Simulation summary

According to GGA-PBEsol, ordered AgInZrTe2.5Se0.5 in No. 6 has an atomic volume of 27.4 Å³ per atom.

According to r²SCAN, Ga2NiZr6 in No. 189 (at 2 GPa) has an atomic volume of 19.6 Å³ per atom.

At the PET-MAD-S 1.6 (machine-learned potential) level, half-Heusler RhSnTa shows an atomic volume of 19.4 Å³ per atom.

At the HSE06+D3(BJ) level, ordered Zr0.5Ti0.5Se3 in No. 6 shows an atomic volume of 21.2 Å³ per atom.

At the GGA-PBEsol level, ordered Sc0.5In0.5N in No. 59 (at 6 GPa) shows an atomic volume of 11.6 Å³ per atom.

At the r²SCAN level, Al2NP in No. 115 (-0.8% uniaxial strain along [100]) shows an atomic volume of 14.8 Å³ per atom.

At the SCAN level, ordered Ge0.6Si0.4 in No. 44 shows an atomic volume of 21.6 Å³ per atom.

According to MACE-MPA-0+D3(BJ) (machine-learned potential), zinc telluride (ZnTe) in No. 164 has an atomic volume of 28.8 Å³ per atom. Measurements on ZnTe (F-43m) find a volume of 28.08 Å³/atom (diffraction).

At the r²SCAN+SOC level, Nb2Ti6VZn3 in No. 65 (+2.4% biaxial strain in the (001) plane) shows an atomic volume of 16.3 Å³ per atom.

At the GGA-PBEsol level, CoMnSe4Zn2 in No. 111 (remark: doubtful) shows an atomic volume of 21.2 Å³ per atom.

At the MACE-MPA-0 (machine-learned potential) level, AlNaSe2 in No. 5 (-1.2% uniaxial strain along [010]) shows an atomic volume of 36.5 Å³ per atom. Measurements on unstrained AlNaSe2 (C2/c) find a volume of 24.88 Å³/atom (diffraction).

According to LDA, chalcopyrite CuGaS2 in I-42d (-3% uniaxial strain along [110]) has an atomic volume of 17.6 Å³ per atom. As measured, unstrained CuGaS2 (I-42d) has a volume of 18.72 Å³/atom (diffraction).

According to Stillinger-Weber (force field), ordered HgSe0.5Te0.5 in No. 156 (+0.75% uniaxial strain along [1-100]) has an atomic volume of 30.9 Å³ per atom.

According to N12, CaIrZn in Imma has an atomic volume of 17.7 Å³ per atom.

According to r²SCAN+D3(BJ)-ATM, FrCsAt2 in P4/mmm has an atomic volume of 52.5 Å³ per atom.

According to vdW-DF-C09, YIrGa5 in P4/mmm has an atomic volume of 18.1 Å³ per atom.

At the GGA-PBEsol level, KBr2 in C2/m shows an atomic volume of 40.5 Å³ per atom.

According to PET-MAD-S 1.6 (machine-learned potential), Hg2CdSTe2 in Cm has an atomic volume of 32.0 Å³ per atom.

At the r²SCAN level, Cs3I5In2 in No. 12 shows an atomic volume of 51.7 Å³ per atom.

According to HSE, Cs2AgAuTe2 in Amm2 has an atomic volume of 37.6 Å³ per atom.

According to Stillinger-Weber (force field), ordered Hg0.5Zn0.5Se in No. 8 (at 4 GPa) has an atomic volume of 23.8 Å³ per atom.

At the r²SCAN level, ordered AlP0.25As0.5Sb0.25 in No. 115 shows an atomic volume of 23.8 Å³ per atom.

According to GGA-PBEsol, MnCo in P-6m2 has an atomic volume of 10.0 Å³ per atom.

At the PET-MAD-S 1.6 (machine-learned potential) level, ordered Cs0.5Rb0.5BrF in No. 107 (at 1 GPa) shows an atomic volume of 27.8 Å³ per atom.